Computed values

| Compound | Space group | Case | experiment | Theory | Remark | Highest Γ-point phonon frequency [cm^-1] |
|---|---|---|---|---|---|---|
| H1 O3 Ta1 | R-3, No. 148 | - | - | PET-MAD-S 1.6+D3(BJ) (machine-learned potential) | doubtful: it relaxed to a cell whose proportions differ from the given one's by over 8%; without LO-TO splitting | 1362 |
| zinc-blende BP | F-43m | - | highest zone-centre phonon 794 cm⁻¹ (zinc blende, 300 K, Raman scattering) | MACE-MPA-0 (machine-learned potential) | without LO-TO splitting | 490 |
| LaLuAl2O6 | I-42m | at 1.5 GPa | - | SevenNet-0 (machine-learned potential) | without LO-TO splitting | 747 |
| Ga1 Ta1 | P4/mmm, No. 123 | - | - | PBE | without LO-TO splitting | 226 |
| Au1 Li2 P1 | P63/mmc, No. 194 | -1.2% biaxial strain in the (0001) plane | - | MACE-MPA-0 (machine-learned potential) | without LO-TO splitting | 383 |
| cubic perovskite potassium tin triiodide | Pm-3m, No. 221 | at 6 GPa | - | PBEsol | doubtful: the k-mesh, or the interpolation on it, may be too coarse; without LO-TO splitting | 153 |
| lead(II) metasilicate | R32, No. 155 | - | - | PBE | without LO-TO splitting | 763 |
| ordered K0.5Li0.5TaO3 | R3, No. 146 | - | - | SevenNet-l3i5 (machine-learned potential) | without LO-TO splitting | 745 |
| ordered In0.5Ga0.5P | P3m1, No. 156 | +1.6% biaxial strain in the (0001) plane | unstrained In0.5Ga0.5P (alloy, F-43m): highest zone-centre phonon 372 cm⁻¹ (infrared transmission) | PBE | without LO-TO splitting | 333 |
| Al4SbAs2P | P-42m | - | - | PET-OMat-S (machine-learned potential) | without LO-TO splitting | 380 |
| stannite Cu2CdSiTe4 | - | at 2 GPa | - | SevenNet-0+D3(BJ) (machine-learned potential) | doubtful: it relaxed to a cell whose proportions differ from the given one's by over 8%; without LO-TO splitting | 335 |
| yttrium monoaluminate | R-3c, No. 167 | +1% biaxial strain in the (0001) plane | - | PBEsol | without LO-TO splitting | 744 |